{"formula": "tetragonal FeIr₆Pt", "sg": "P4/mmm", "xc": "SCAN", "theoretical band gap Eg [eV]": 0.00}
{"formula": "tetragonal YInV₂O₈", "sg": "I4̄", "xc": "PBE", "theoretical band gap Eg [eV]": 1.88}
{"formula": "rhombohedral InAlN₂", "sg": "R3m", "xc": "HSE06@PBE", "theoretical band gap Eg [eV]": 1.79, "experiment": "Al0.5In0.5N (alloy, wurtzite, P63mc): optical gap 2.56 eV (film, sputtered on sapphire, degenerate n-type 10^20-10^21 cm-3, Burstein-Moss shifted)"}
{"formula": "rhombohedral TiW", "sg": "R3̄m", "xc": "MS2", "theoretical band gap Eg [eV]": 0.00}
{"formula": "orthorhombic MgCd₂SSe₂", "sg": "Imm2", "xc": "PBE0@PBE", "theoretical band gap Eg [eV]": 2.69}
{"formula": "Sb2FeGaO6", "sg": "R3", "case": "-3% biaxial strain in the (0001) plane, other dimensions held", "xc": "PBEsol", "theoretical band gap Eg [eV]": 0.67}
{"formula": "Zr3Mo2AlN6", "sg": "P3m1", "case": "-1.5% uniaxial strain along [0001]", "xc": "PBEsol", "theoretical band gap Eg [eV]": 0.00}
{"formula": "cubic ScPtSb", "sg": "F4̄3m", "case": "fixed ScNiSb cell", "xc": "GW (G0W0@PBE)", "theoretical band gap Eg [eV]": 1.11}
{"formula": "Ba2InNbO6", "sg": "P4/mmm", "case": "+3% biaxial strain in the (001) plane", "xc": "revPBE", "theoretical band gap Eg [eV]": 0.41}
{"formula": "scheelite SrWO₄", "case": "at 4 GPa", "xc": "HSE06", "theoretical band gap Eg [eV]": 5.85}
{"formula": "Sn3Zn3As4", "sg": "P-42m", "case": "at 1 GPa", "xc": "PBE", "theoretical band gap Eg [eV]": 0.00}
{"formula": "tetragonal InGaN₂", "sg": "P4̄m2", "case": "-2% [100] uniaxial strain", "xc": "HSE06@PBE", "theoretical band gap Eg [eV]": 1.10, "experiment": "In0.5Ga0.5N (alloy, wurtzite, P63mc): band gap 1.75 eV (film, 295 K, optical absorption)"}
{"formula": "monoclinic Rb₄Pd₃Ni₃S₈", "sg": "C2", "case": "under biaxial strain of +2% in the (001) plane, other dimensions fixed", "xc": "HSE06", "theoretical band gap Eg [eV]": 2.36}
{"formula": "rhombohedral PbSnTe₂", "sg": "R3̄m", "xc": "SCAN", "theoretical band gap Eg [eV]": 0.43}
{"formula": "GeSi2O6", "sg": "C2", "case": "-0.75% uniaxial strain along [001]", "xc": "HSE06@PBE", "theoretical band gap Eg [eV]": 6.50}
{"formula": "hexagonal WMoTe₄", "sg": "P6̄m2", "case": "under biaxial strain of +3% in the (0001) plane, other dimensions fixed", "xc": "GW (G0W0@PBE)", "theoretical band gap Eg [eV]": 0.89}
{"formula": "monoclinic ZrV₃O₈", "sg": "C2/m", "case": "-1% [010] uniaxial strain", "xc": "PBEsol", "theoretical band gap Eg [eV]": 0.00}
{"formula": "tetragonal Mo₂CuNiAl₈", "sg": "P4/mmm", "case": "(100)-plane biaxial strain: -3.6%", "xc": "PBE", "theoretical band gap Eg [eV]": 0.00}
{"formula": "GeSi2N4", "sg": "Cc", "xc": "PBE0@PBE", "theoretical band gap Eg [eV]": 5.46}
{"formula": "BaSn2PAs", "sg": "P4mm", "xc": "rSCAN", "theoretical band gap Eg [eV]": 0.00}
{"formula": "CuGaSSe", "sg": "Cc", "case": "+2.4% biaxial strain in the (100) plane, other dimensions held", "xc": "PBE", "theoretical band gap Eg [eV]": 0.16, "experiment": "unstrained CuGaSSe (I-42d): optical gap 1.92 eV (absorption)"}
{"formula": "orthorhombic SnPb₃SSe₂Te", "sg": "Pmmm", "xc": "PBE", "theoretical band gap Eg [eV]": 0.00}
{"formula": "rhombohedral Co₃NiSi₄", "sg": "R3", "xc": "AM05", "theoretical band gap Eg [eV]": 0.00}
{"formula": "tetragonal LaLuAl₂O₆", "sg": "P4/mmm", "case": "at 6 GPa", "xc": "PBE0@PBE", "theoretical band gap Eg [eV]": 5.67}